First-principles data

optB88-vdW predicts that CdI2-type PtSe₂ (remark: doubtful: it relaxed to a cell whose proportions differ from the given one's by over 8%) has a volume per atom of 21.8 Å³/atom. As measured, PtSe2 (P-3m1) has a volume of 20.18 Å³/atom (diffraction).
GGA-PBEsol predicts that Pb₂HfTiO₆ [#225] (under biaxial strain of -1.5% in the (001) plane) has a volume per atom of 12.7 Å³/atom.
MACE-MPA-0 (machine-learned potential) gives In₃AlGaSb₅ [#8] a volume per atom of 33.4 Å³/atom.
Stillinger-Weber (force field) predicts that CdZn₃SeTe₃ [#156] (under 3 GPa) has a volume per atom of 26.8 Å³/atom.
MACE-MPA-0 (machine-learned potential) gives YBO₃ [#221] a volume per atom of 8.6 Å³/atom. In experiments on YBO3 (Cmcm), the volume is 10.89 Å³/atom (diffraction).
WC predicts that sphalerite-type CdTe has a volume per atom of 34.4 Å³/atom. When it is measured, the volume is 34.01 Å³/atom (diffraction).
r²SCAN gives SrGa₂TiO₆ [#123] a volume per atom of 10.8 Å³/atom.
GGA-PBE gives Ga3AsBi2 [Imm2] a volume per atom of 30.0 Å³/atom.